Simulation summary

We ran DFT-PBEsol on chalcopyrite AgGaS2 in I-42d (started as Cc) (remark: without LO-TO splitting) and found that its top optical phonon is 350 cm⁻¹. Measurements on AgGaS2 (I-42d) find a highest zone-centre phonon of 368 cm⁻¹ (a transverse E mode).
When rutile RuO2 (+2% biaxial strain in the (001) plane, other dimensions held) is calculated with GFN1-xTB (tight binding), the energy relative to the unstrained cell is 9.987 meV/atom and the mean in-plane stress, positive in tension is 6.933 GPa.